Calculated properties

Ca₃SiO (space group Imma), -3.6% [010] uniaxial strain; PET-MAD-S 1.6 (machine-learned potential); volume per atom: 20.3 Å³/atom [lab value: unstrained Ca3SiO (Pnma): volume = 20.98 Å³/atom (diffraction)]
Mo₂SnPbO₈ (space group P2₁); PET-OMAD-S (machine-learned potential); volume per atom: 16.3 Å³/atom
InGaAl₃Sb₅ (space group Imm2); PBEsol; volume per atom: 30.2 Å³/atom
InAlPSb (space group P4̄m2); LDA; volume per atom: 26.2 Å³/atom
Au₂CdSiS₃Te (space group Cm); CAM-B3LYP; volume per atom: 25.2 Å³/atom
BiSbTe₂Br₂ (space group Pm); LDA; volume per atom: 33.2 Å³/atom
Hg₃MgSe₄ (space group R3m); r2SCAN; volume per atom: 28.7 Å³/atom
AlVCl₆ (space group R3̄); PET-OMat-S (machine-learned potential); volume per atom: 21.5 Å³/atom
TaTiN₂ (space group P6̄2m); rMS-RPBEl; volume per atom: 10.3 Å³/atom
WV₂TaC₄ (space group R3m); PET-OMat-S (machine-learned potential); volume per atom: 10.0 Å³/atom
PdAl₂ (space group Fm3̄m); MEAM (force field); volume per atom: 15.7 Å³/atom
LiFeF₆ (space group R3̄); HSE06; volume per atom: 12.3 Å³/atom
Ti₄PAsBiSb (space group P2/m), +3% (001) biaxial strain; HISS+SOC; volume per atom: 19.3 Å³/atom
calcium wolframate (space group I4₁/a); LDA; volume per atom: 12.1 Å³/atom [lab value: volume = 13.03 Å³/atom (diffraction)]
chalcopyrite zinc tin diphosphide, +1.5% [110] uniaxial strain; PBEsol; volume per atom: 22.4 Å³/atom
LaLu3N2Se2F2 (space group Cm); r2SCAN+SOC; volume per atom: 18.9 Å³/atom